{"formula": "fourfold-coordinated vacancy adjacent to Ta and Al in HfO2 at Δμ(O) = −1.8 eV", "xc": "HSE06", "adiabatic detrapping energy of the first captured electron [eV]": 1.86, "optical ionisation energy of the first captured electron [eV]": 3.24, "effective U [eV]": 0.187}
{"formula": "scheelite-type yttrium arsenate", "xc": "r2SCAN, with faces that PET-OMat relaxed and DFT didn't", "energy of formation for a particle size of 5 nm, from surface slabs optimised solely by an ML potential [eV/atom]": -2.529}
{"formula": "In8Ac3La3Ba2", "sg": "Pm-3m", "xc": "r2SCAN+rVV10", "density ρ [g/cc]": 7.11, "cohesive energy [eV/atom]": 3.66, "N(EF) [per eV per atom]": 0.791}
{"formula": "ordered AgBr0.5Cl0.5", "sg": "R-3m", "xc": "r2SCAN+rVV10", "net magnetization [Bohr magnetons per atom]": 0.00}
{"formula": "monoclinic sodium carbonate", "xc": "r²SCAN", "volume [A^3/atom]": 11.2, "experimental value": "volume = 11.56 Å³/atom (295 K, diffraction)"}
{"formula": "Fe2La3H13", "sg": "R3m", "xc": "r²SCAN", "computed electronic band gap [eV]": 1.76}
{"formula": "beta-aluminum hydride", "xc": "HSE06", "computed electronic band gap [eV]": 4.32, "experimental value": "AlH3 (R-3c): optical gap = 3.72 eV (powder, UV-vis diffuse reflectance absorption edge)"}
{"formula": "KHg2-type Al2Sr", "xc": "r²SCAN", "volume [A^3/atom]": 25.1}
{"formula": "4H-SiC, doped with 10^18.35 cm⁻³ Al, grown at 1200 °C with anion share 1", "xc": "Our DFT code (r2SCAN)", "log10 of the hole concentration in cm⁻³": 17.71, "acceptor depth [eV]": 0.160, "supersaturation (μ − μ_sat) [eV]": -0.560}
{"formula": "Tl3PO4 (thallium(I) phosphate)", "sg": "P63", "xc": "r2SCAN+rVV10", "volume [A^3/atom]": 18.6}
{"formula": "10^19.88 cm⁻³ Si-doped GaSb from growth at 700 °C and anion share 0.9", "xc": "VASP (PBEsol with hybrid band edges)", "log10 of the hole concentration in cm⁻³": 19.56, "log10 of the compensating charge density in cm⁻³": 19.29, "supersaturation (μ − μ_sat) [eV]": 0.0656}
{"formula": "Th2N2Se", "sg": "P-3m1", "case": "(01-12) slab", "xc": "r²SCAN", "surface energy γ [J m-2]": 1.02}